Simulation summary

crystal & space group & case & lab value & method & remark & result \\
\hline
Ga4As & P-43m & - & - & rev-vdW-DF2 & - & calculated density 5.318 g/cm3; average nearest-neighbor distance ⟨d$_{NN}$⟩ 2.515 Å; lattice constant a 4.798 Å; average nearest-neighbor distance at the 4-coordinate As site 2.515 Å \\
rhombohedral CHfN$_{4}$W$_{4}$ & R3m, No. 160 & - & - & GGA-PBEsol & - & calculated density 15.76 g/cm3; average nearest-neighbor distance ⟨d$_{NN}$⟩ 2.151 Å; lattice constant a 3.100 Å; average nearest-neighbor distance at the 6-coordinate W site 2.174 Å \\
tetragonal BaO$_{3}$Ti & P4mm, No. 99 & - & density 5.9988 g/cm³ (tetragonal, single crystal, 298 K), a = 4.01 Å & GGA-PBEsol & - & calculated density 6.119 g/cm3; average nearest-neighbor distance ⟨d$_{NN}$⟩ 2.083 Å; lattice constant a 3.955 Å; unit-cell parameter c 4.045 Å; average nearest-neighbor distance at the 12-coordinate Ba site 2.819 Å \\
hexagonal Zn & P6/mmm, No. 191 & - & Zn (hcp, P63/mmc): density 7.14 g/cm³ (293 K) & GGA-PBE & - & calculated density 6.936 g/cm3; average nearest-neighbor distance ⟨d$_{NN}$⟩ 2.627 Å; lattice constant a 4.405 Å; unit-cell parameter c 2.794 Å; mean first-shell distance ⟨R⟩ for the Zn site 2.824 Å \\
tetragonal ordered InSb$_{0.5}$As$_{0.5}$ & P-4m2, No. 115 & - & - & GGA-PBEsol & - & calculated density 5.649 g/cm3; average nearest-neighbor distance ⟨d$_{NN}$⟩ 2.715 Å; lattice constant a 4.466 Å; unit-cell parameter c 12.56 Å; average nearest-neighbor distance at the 4-coordinate Sb site 2.795 Å \\
tetragonal AgAsSiZr & P4/nmm, No. 129 & - & - & GGA-PBEsol & - & calculated density 7.237 g/cm3; average nearest-neighbor distance ⟨d$_{NN}$⟩ 2.699 Å; lattice constant a 3.732 Å; unit-cell parameter c 9.954 Å; average nearest-neighbor distance at the 8-coordinate Ag site 2.709 Å \\
NbSn3S8 & R-3m & - & - & GGA-PBE & - & calculated density 4.034 g/cm3; average nearest-neighbor distance ⟨d$_{NN}$⟩ 2.546 Å; lattice constant a 7.491 Å; unit-cell parameter c 17.93 Å; average nearest-neighbor distance at the 6-coordinate Nb site 2.495 Å \\
tetragonal MgO$_{3}$Sn & I4/mcm, No. 140 & - & - & GGA-PBE & - & calculated density 5.193 g/cm3; average nearest-neighbor distance ⟨d$_{NN}$⟩ 2.094 Å; lattice constant a 5.564 Å; unit-cell parameter c 7.892 Å; average nearest-neighbor distance at the 6-coordinate Sn site 2.052 Å \\
trigonal AlGa$_{5}$Sb$_{6}$ & P3m1, No. 156 & - & - & GGA-PBEsol & - & calculated density 5.338 g/cm3; average nearest-neighbor distance ⟨d$_{NN}$⟩ 2.648 Å; lattice constant a 4.315 Å; unit-cell parameter c 21.34 Å; average nearest-neighbor distance at the 4-coordinate Sb site 2.651 Å \\
monoclinic HfO$_{8}$Si$_{3}$ & C2, No. 5 & - & - & GGA-PBE & - & calculated density 2.954 g/cm3; average nearest-neighbor distance ⟨d$_{NN}$⟩ 1.654 Å; lattice constant a 7.533 Å; lattice parameter b 7.673 Å; unit-cell parameter c 7.600 Å; conventional unit cell angle β 90.04 ° \\
monoclinic BGaN$_{4}$Sc$_{2}$ & Pm, No. 6 & - & - & GGA-PBEsol & - & calculated density 4.561 g/cm3; average nearest-neighbor distance ⟨d$_{NN}$⟩ 1.790 Å; lattice constant a 4.585 Å; lattice parameter b 3.038 Å; unit-cell parameter c 5.924 Å; conventional unit cell angle β 91.85 ° \\
wurtzite GaSb & P63mc & at 2 GPa & GaSb (zincblende, F-43m) at ambient pressure: density 5.614 g/cm³ & r2SCAN meta-GGA & - & calculated density 5.712 g/cm3; average nearest-neighbor distance ⟨d$_{NN}$⟩ 2.622 Å; minimum distance from Ga to any other atom 2.622 Å \\
tetragonal Bi$_{2}$ClErO$_{4}$ & P4/mmm, No. 123 & - & a = 3.841, c = 8.877 Å (diffraction) & GGA-PBEsol & - & calculated density 8.762 g/cm3; average nearest-neighbor distance ⟨d$_{NN}$⟩ 2.376 Å; lattice constant a 3.829 Å; unit-cell parameter c 8.851 Å; average nearest-neighbor distance at the 8-coordinate Er site 2.352 Å \\
tetragonal K$_{2}$NbO$_{6}$Ta & P4/mmm, No. 123 & - & - & GGA-PBE & - & calculated density 5.696 g/cm3; average nearest-neighbor distance ⟨d$_{NN}$⟩ 2.180 Å; lattice constant a 5.695 Å; unit-cell parameter c 4.027 Å; average nearest-neighbor distance at the 4-coordinate K site 2.848 Å \\
GaB3N2Sb2 & Pmm2 & - & - & rVV10 & - & calculated density 4.844 g/cm3; average nearest-neighbor distance ⟨d$_{NN}$⟩ 1.708 Å; lattice constant a 3.428 Å; lattice parameter b 6.322 Å; unit-cell parameter c 5.911 Å; mean first-shell distance ⟨R⟩ for the Sb site 2.205 Å \\
trigonal HfS$_{4}$Sn & P-3m1, No. 164 & - & - & PBE+D3(BJ) & - & calculated density 5.344 g/cm3; average nearest-neighbor distance ⟨d$_{NN}$⟩ 2.558 Å; lattice constant a 3.631 Å; unit-cell parameter c 11.58 Å; average nearest-neighbor distance at the 6-coordinate Hf site 2.543 Å \\
monoclinic AlLuO$_{3}$ & C2/m, No. 12 & - & AlLuO3 (perovskite, Pnma): density 8.3 g/cm³ (single crystal, Ce-activated) & GGA-PBE & - & calculated density 7.208 g/cm3; average nearest-neighbor distance ⟨d$_{NN}$⟩ 1.961 Å; lattice constant a 11.23 Å; lattice parameter b 3.128 Å; unit-cell parameter c 6.785 Å; conventional unit cell angle β 105.0 ° \\
orthorhombic ordered Ge$_{0.5}$Sn$_{0.5}$O$_{2}$ & Cmmm, No. 65 & - & - & GGA-PBE & - & calculated density 6.334 g/cm3; average nearest-neighbor distance ⟨d$_{NN}$⟩ 1.952 Å; lattice constant a 6.527 Å; lattice parameter b 6.645 Å; unit-cell parameter c 3.087 Å; average nearest-neighbor distance at the 6-coordinate Sn site 2.071 Å \\
tetragonal F$_{2}$Zn & - & - & density 4.95 g/cm³ (rutile, 296 K, X-ray density), a = 4.704, c = 3.134 Å (293 K, diffraction) & GGA-PBE & - & calculated density 4.699 g/cm3; lattice constant a 4.794 Å; unit-cell parameter c 3.179 Å; average nearest-neighbor distance at the 6-coordinate Zn site 2.068 Å \\
Sr2HfNbO6 & P4/m & - & - & GGA-PBEsol & - & calculated density 6.844 g/cm3; average nearest-neighbor distance ⟨d$_{NN}$⟩ 2.146 Å; lattice constant a 5.671 Å; unit-cell parameter c 4.094 Å; average nearest-neighbor distance at the 6-coordinate Nb site 2.028 Å \\
hexagonal Cu$_{3}$Sn & P6$_{3}$/mmc, No. 194 & - & Cu3Sn (orthorhombic Cu3Ti type, Pmmn): density 8.9 g/cm³ & GGA-PBEsol & - & calculated density 9.284 g/cm3; average nearest-neighbor distance ⟨d$_{NN}$⟩ 2.601 Å; lattice constant a 5.492 Å; unit-cell parameter c 4.236 Å; minimum distance from Sn to any other atom 2.710 Å \\
Y3InAlN5 & Cm & - & - & r2SCAN meta-GGA & - & calculated density 5.717 g/cm3; average nearest-neighbor distance ⟨d$_{NN}$⟩ 2.105 Å; lattice constant a 11.84 Å; lattice parameter b 3.503 Å; unit-cell parameter c 8.396 Å; conventional unit cell angle β 127.0 ° \\
orthorhombic CuGaSSe & Ama2, No. 40 & - & - & GGA-PBE & - & calculated density 4.792 g/cm3; average nearest-neighbor distance ⟨d$_{NN}$⟩ 2.357 Å; lattice constant a 7.818 Å; lattice parameter b 7.817 Å; unit-cell parameter c 11.08 Å \\
orthorhombic ordered W$_{0.5}$Mo$_{0.5}$N & Pmma, No. 51 & - & - & DFT-LDA & doubtful: the cells may differ in a second way, such as a distortion that only some of them made, so their differences needn't come from the stated change & calculated density 13.10 g/cm3; average nearest-neighbor distance ⟨d$_{NN}$⟩ 2.152 Å \\
orthorhombic BCoFe & Ima2, No. 46 & - & - & GGA-PBEsol & - & calculated density 8.136 g/cm3; average nearest-neighbor distance ⟨d$_{NN}$⟩ 2.104 Å; lattice constant a 4.148 Å; lattice parameter b 4.976 Å; unit-cell parameter c 4.968 Å; average nearest-neighbor distance at the 15-coordinate Co site 2.446 Å \\
TaHfCN & P3m1 & - & - & GGA-PBEsol & - & calculated density 13.86 g/cm3; average nearest-neighbor distance ⟨d$_{NN}$⟩ 2.251 Å; lattice constant a 3.048 Å; unit-cell parameter c 5.739 Å; average nearest-neighbor distance at the 6-coordinate Hf site 2.302 Å \\
tetragonal Ge$_{2}$HfO$_{6}$Zr & P4/mmm, No. 123 & - & - & GGA-PBE & - & calculated density 6.095 g/cm3; average nearest-neighbor distance ⟨d$_{NN}$⟩ 2.222 Å; lattice constant a 5.818 Å; unit-cell parameter c 4.113 Å; average nearest-neighbor distance at the 12-coordinate Ge site 2.909 Å \\
NbSiO4 & Cmmm & - & - & DFT-LDA & - & calculated density 5.407 g/cm3; average nearest-neighbor distance ⟨d$_{NN}$⟩ 1.812 Å; lattice constant a 6.372 Å; lattice parameter b 6.489 Å; unit-cell parameter c 2.748 Å; average nearest-neighbor distance at the 6-coordinate Nb site 2.024 Å \\
tetragonal Ba$_{2}$O$_{6}$PV & P4/mmm, No. 123 & - & - & GGA-PBE & - & calculated density 6.129 g/cm3; average nearest-neighbor distance ⟨d$_{NN}$⟩ 2.039 Å; lattice constant a 3.939 Å; unit-cell parameter c 7.901 Å; average nearest-neighbor distance at the 6-coordinate P site 1.870 Å \\
GeBi2Se2Te2 & Imm2 & - & - & GGA-PBE & - & calculated density 6.657 g/cm3; average nearest-neighbor distance ⟨d$_{NN}$⟩ 2.787 Å; lattice constant a 6.031 Å; lattice parameter b 6.081 Å; unit-cell parameter c 12.29 Å; mean first-shell distance ⟨R⟩ for the Bi site 3.004 Å \\
RuNiGe2 & Pmc21 & - & - & DFT-LDA & - & calculated density 9.397 g/cm3; average nearest-neighbor distance ⟨d$_{NN}$⟩ 2.362 Å; lattice constant a 3.113 Å; lattice parameter b 6.099 Å; unit-cell parameter c 5.677 Å; average nearest-neighbor distance at the 10-coordinate Ru site 2.635 Å \\
tetragonal CdHgSTe & P4/mmm, No. 123 & - & - & GGA-PBEsol & - & calculated density 8.260 g/cm3; average nearest-neighbor distance ⟨d$_{NN}$⟩ 2.857 Å; lattice constant a 4.040 Å; unit-cell parameter c 5.822 Å; average nearest-neighbor distance at the 6-coordinate Cd site 2.875 Å \\